compound; space group; observed; theory; result
ZrTeSeCl2; Cm; -; vdW-DF3-opt1; "density of states within about 0.4 eV of the Fermi level 0.178 states/eV per atom; energy of mixing from ZrSe2Cl2 and ZrTe2Cl2 in the C2/m structure 0.505 meV/atom"
Bi2ZrHfS2; Imm2, no. 44; -; PET-MAD-S 1.6 (machine-learned potential); volume 24.0 Å³ per atom
CoTiGe2Si2; R3m, no. 160; -; PBEsol; "elastic constant C33 281.8 GPa; elastic constant C44 106.3 GPa; Drude plasma energy (mean over directions) 3.729 eV; Drude plasma energy (in the basal plane) 3.610 eV; Drude plasma energy (along c) 3.957 eV; resistivity times mean free path, ρλ (mean over directions) 17.60 10⁻¹⁶ Ω m²"
orthorhombic LaScO3; Pnma; LaScO3 (Pnma): refractive index = 2.15 (film, ellipsometry at 400 nm); G0W0+BSE; refractive index at 589 nm with excitons 2.093